Computed values

formula, symmetry, case, lab value, method, remark, result
Al2GaInO6, R3, (10-10) plane strained biaxially by -2.4%, -, HSE06@PBE, -, theoretical band gap 5.18 eV
GeHf2O8Si, I-4, (100) plane strained biaxially by +2%, -, DFT-PBE, -, orientationally averaged effective hole mass (harmonic average) 1.401 m_e; mean in-plane normal stress in the tension-positive convention 6.726 GPa
Ga2LaO6Y, R32, -, -, DFT-PBE, doubtful, orientationally averaged effective hole mass (harmonic average) 1.652 m_e
AgI, Fm-3m, -, AgI (P63mc): band gap 2.8 eV, GW (G0W0@PBE), -, theoretical minimum direct band gap 3.562 eV
BaO6PbTi2, Fm-3m, -, -, DFT-PBEsol, -, V/N 12.4 Å³ per atom
Ni3Pb4Tm3, I-43d, -, -, DFT-PBE, -, a-axis length 9.622 Å
Ba3In2O6, I4/mmm, -1.2% uniaxial strain along [001], "unstrained Ba3In2O6 (I4/mmm): a = 4.192, c = 21.689 Å (diffraction)", DFT-PBEsol, -, a-axis length 4.196 Å; cell length c 21.26 Å; crystal density 6.544 g/cm^3; mean nearest-neighbour distance 2.235 Å; shortest In nearest-neighbour distance 2.064 Å; longest In bond length in the first coordination shell 2.133 Å
NiAuAg2In2, P3m1, -, -, SevenNet-0 (machine-learned potential), -, ΔHf -0.03 eV/atom
AlBaFS2, P4/mmm, -, -, DFT-PBEsol, -, crystal density 4.389 g/cm^3; mean nearest-neighbour distance 2.395 Å; a-axis length 4.841 Å; cell length c 3.993 Å; average of the 22 shortest interatomic distances from the Ba site 3.568 Å
Ge13Si3, Cm, -, -, Tersoff (force field), -, V/N 22.1 Å³ per atom
CsSrBr3, Pnma, -, -, DFT-PBEsol, -, a-axis length 8.410 Å; lattice parameter b 11.65 Å; cell length c 8.077 Å; crystal density 3.862 g/cm^3; mean nearest-neighbour distance 3.118 Å; shortest Br nearest-neighbour distance 2.992 Å
IMn2P, Cm, uniaxial strain ε = -2% along [100], -, DFT-HSE06, -, theoretical band gap 1.93 eV
Ge3Sn, P-3m1, (0001) plane strained biaxially by -0.8%, -, DFT-PBEsol, without LO-TO splitting, highest phonon wavenumber at q = 0 (without LO–TO splitting) 278 cm⁻¹
In5P4Sb, I-4, -, -, DFT-PBE, doubtful: it includes the strain energy of another functional's geometry, ΔHf -0.21 eV/atom
Co2GaLiO4, C2/m, at p = 16 GPa, -, DFT-PBEsol, -, density of electronic states g(E) within roughly 0.2 eV on either side of the Fermi level 0.837 states/eV per atom
Li3NaS2, Fd-3m, -, -, DFT (LDA), without LO-TO splitting, highest phonon wavenumber at q = 0 (without LO–TO splitting) 543 cm⁻¹
CsCl-type LaZn, Pm-3m, -, a = 3.75 Å (B2 (CsCl type)), DFT-PBE, -, a-axis length 3.762 Å; crystal density 6.373 g/cm^3; mean nearest-neighbour distance 3.258 Å; shortest Zn nearest-neighbour distance 3.258 Å; longest Zn bond length in the first coordination shell 3.258 Å
AlAs2FeS6, R3m, -, -, DFT-PBEsol, -, crystal density 3.397 g/cm^3; mean nearest-neighbour distance 2.273 Å; a-axis length 6.468 Å; cell length c 17.21 Å; S-site bond distance averaged over the first neighbor shell 2.329 Å
CoTe, P63/mmc, (0001) plane strained biaxially by -0.75%, -, MACE-MPA-0 (machine-learned potential), -, lowest zone-centre optic mode frequency (negative when imaginary) 73.77 cm⁻¹
GeSi7, Cm, at 0.5 GPa, -, DFT-PBEsol, -, V/N 20.2 Å³ per atom
Cs2CuI6In, Fm-3m, at p = 1 GPa, -, DFT-PBE, -, lowest zone-centre optic mode frequency (negative when imaginary) 14.08 cm⁻¹
GeSc3Sn, Pm-3m, -, -, DFT-PBE, -, compression modulus 64 GPa
MgS2Se2Zn3, P3m1, uniaxial strain ε = -2.25% along [0001], -, DFT-r2SCAN, -, V/N 21.7 Å³ per atom
rock-salt HfN, Fm-3m, "+1.5% biaxial strain in the (001) plane, other dimensions held", -, SevenNet-l3i5 (machine-learned potential), -, energy relative to the unstrained structure 10.04 meV per atom; mean in-plane normal stress in the tension-positive convention 8.889 GPa
C3Si2, R3m, (11-20) plane strained biaxially by -2%, -, DFT-PBEsol, -, energy relative to the unstrained structure 14.28 meV per atom; mean in-plane normal stress in the tension-positive convention -11.95 GPa
GaNaSe2, P-6m2, constrained to the InGaSe2 lattice, -, PBE+D3(BJ), -, density of electronic states g(E) within roughly 0.2 eV on either side of the Fermi level 0.583 states/eV per atom
Ag5CuSn2, Pm, uniaxial strain ε = -1% along [010], -, DFT-PBEsol, -, V/N 17.5 Å³ per atom
clinoenstatite (MgO3Si), -, (010) plane strained biaxially by +0.8%, -, SevenNet-l3i5 (machine-learned potential), -, energy relative to the unstrained structure 0.891 meV per atom; mean in-plane normal stress in the tension-positive convention 1.633 GPa
Pt2Se3Te, P3m1, -0.8% biaxial strain in the (0001) plane, -, vdW-DF-C09, -, density of electronic states g(E) within roughly 0.2 eV on either side of the Fermi level 0.561 states/eV per atom; energy relative to the unstrained structure 1.124 meV per atom; mean in-plane normal stress in the tension-positive convention -1.098 GPa
BiCs3, Fm-3m, -, band gap 0.55 eV (β), WC, -, theoretical band gap 0.25 eV
CaS, Fm-3m, on the lattice of CaSe, "unstrained CaS (NaCl structure, Fm-3m): band gap 4.43 eV (2 K, indirect, X-Gamma)", DFT-PBEsol, -, theoretical band gap 2.50 eV
IrRu, Pm-3m, -, -, r2SCAN+rVV10, doubtful, V/N 14.6 Å³ per atom